First-principles data

Crystal & Space group & Case & Theory & Remark & Result & measured \\
\hline
Fr2MoAgBr6 & Fm-3m & - & PBEsol & - & hole effective mass mh* harmonically averaged over directions 2.056 m_0; G_VRH 11.29 GPa; polycrystalline Young's modulus (Hill) 30.12 GPa; second-order elastic constant C11 45.85 GPa; second-order elastic constant C12 22.47 GPa; second-order elastic constant C44 11.02 GPa & - \\
ordered In0.375Ga0.625Se0.625S0.375 & P3m1 & ε_biax = +0.75% in the (0001) plane & r²SCAN+rVV10 & - & calculated Eg^dir 1.068 eV & - \\
ScCuMnGe2 & I-4m2 & constrained to the YCuMnGe2 lattice & r2SCAN & - & D(E) averaged from about 0.2 eV below to about 0.2 eV above EF 0.454 states/eV per atom; DOS spin polarization near EF -34.75 %; maximum local spin moment 3.684 Bohr magnetons & - \\
NiAl & Pmmn & constrained to the NiSi lattice & TPSS & - & D(E) averaged from about 0.2 eV below to about 0.2 eV above EF 0.542 states/eV per atom; ⟨vF⟩ 4.893 10⁵ m/s & - \\
LuTaO4 & I-4m2 & - & PBEsol & - & average volume per atom 14.1 Å³/atom & LuTaO4 (P2/c): volume = 11.92 Å³/atom (diffraction) \\
CsPbBr3 & R-3c & - & SCAN+rVV10 & - & calculated Eg^dir 2.075 eV & - \\
Cu3S2 & R32 & - & r2SCAN & - & lattice parameter a 5.925 Å; c lattice constant 7.455 Å; density 5.600 g/cm³; nearest-neighbor distance averaged over all atoms 2.313 Å; mean bond length at the S site for 6-fold coordination 2.363 Å & - \\
LiIO3 & P63 & +0.8% biaxial strain in the (0001) plane & PET-OMAD-S+D3(BJ) (machine-learned potential) & without LO-TO splitting & top zone-centre optical mode 729 1/cm & unstrained LiIO3 (P63): highest zone-centre phonon = 848 cm⁻¹ (single crystal, E1 polar mode, Raman) \\
ordered Hf0.5Zr0.5C & Pmmn & - & r²SCAN+SOC & - & D(E) averaged from about 0.2 eV below to about 0.2 eV above EF 0.122 states/eV per atom & - \\
MnGa & Pm-3m & - & HISS & - & magnetic moment per atom 2.16 Bohr magnetons per atom & - \\
ordered ZnS0.5Se0.5 & R3m & ε_biax = +1% in the (0001) plane & DD-RSH-CAM & - & calculated Eg^dir 3.050 eV & - \\
Ba2TlTaO6 & Fm-3m & - & PBEsol & - & formation energy -2.50 eV per atom & - \\
Mo6RhAl & Pm-3 & - & r2SCAN & - & electron-phonon coupling strength λ 0.864; electron mean free path λ (300 K) 1.803 nm & - \\
RbHgScF6 & P312 & - & r2SCAN & without LO-TO splitting & top zone-centre optical mode 479 1/cm & - \\
W3Ni2 & C2/m & - & PBEsol & - & average distance from the W site to its first coordination shell 2.754 Å & - \\
NbAu & P4/mmm & - & mBEEF & - & calculated band gap Eg 0.00 eV & - \\